First-principles data

* monoclinic GaAl₇N₈ (Cm, no. 8): r²SCAN shear modulus 129.9 GPa, elastic modulus 323 GPa
* tetragonal Co₄Ni₃ (I4/mmm, no. 139): r²SCAN shear modulus 108 GPa, elastic modulus 278 GPa
* spinel Ni₂CoO₄ (Fd-3m, no. 227): r²SCAN shear modulus 72 GPa, elastic modulus 195 GPa
* orthorhombic Ti₄CuO₂ (Cmcm, no. 63): r²SCAN shear modulus 95 GPa, elastic modulus 245 GPa
* tetragonal LiBaN (P4₂/mmc, no. 131): r²SCAN shear modulus 18 GPa, elastic modulus 48 GPa
* tetragonal CeCoSi₃ (I4mm, no. 107): GGA-PBEsol shear modulus 77.6 GPa, elastic modulus 195 GPa
* monoclinic Bi₂VO₅ (C2/c, no. 15): r2SCAN+U shear modulus 32 GPa, elastic modulus 82 GPa
* monoclinic C₆H₁₀S (C2/c, no. 15): r2SCAN+D4 shear modulus 4 GPa, elastic modulus 10 GPa
* monoclinic C₁₂TeF₁₀ (P2₁, no. 4): r2SCAN+rVV10 shear modulus 5 GPa, elastic modulus 13 GPa
* Ca2Zn(PO4)2·2H2O (P-1): r2SCAN+rVV10 shear modulus 51 GPa, elastic modulus 130 GPa
* tolovkite (IrSbS) (P213): r²SCAN shear modulus 97 GPa, elastic modulus 240 GPa
* MoAlB MAB phase (Cmcm, no. 63): r²SCAN shear modulus 154 GPa, elastic modulus 377 GPa [measured: shear modulus = 151.2 GPa (layered orthorhombic MoAlB, ceramic, 300 K, resonant ultrasound spectroscopy), Young's modulus = 372.9 GPa (layered orthorhombic MoAlB, ceramic, 300 K, resonant ultrasound spectroscopy)]